Calculated properties

rock-salt CaSe (space group Fm-3m), shear strain of +2.25% between the [001] and [110] directions by GW (G₀W₀@PBE) -> calculated smallest direct gap 4.568 eV [expt.: unstrained CaSe (Fm-3m): smallest direct gap 4.9 eV]
ordered In0.5Al0.5P0.5As0.5 (space group P-4m2) by DFT-HSE06 -> calculated smallest direct gap 1.601 eV
HfS4Sn (space group P-3m1) by PBE+D3(BJ) -> calculated smallest direct gap 1.618 eV
CCa4I2Te (space group C2/m) by HSE06@PBE -> calculated smallest direct gap 1.832 eV